Simulation summary

Formula; Symmetry; System; Method; Average volume per atom [Å³ per atom]; lab value
Ti2CaBaO6; Amm2; -; GGA-PBE; 12.6; -
AgInClBr; Amm2; -1% uniaxial strain along [100]; rev-vdW-DF2; 27.8; -
In2ZnS4; I-4; -; PET-OMAD-S (machine-learned potential); 23.4; In2ZnS4 (R3m): volume = 22.90 Å³/atom (diffraction)
Cd3SeTe2; P-3m1; at 1 GPa; optB86b-vdW; 25.8; -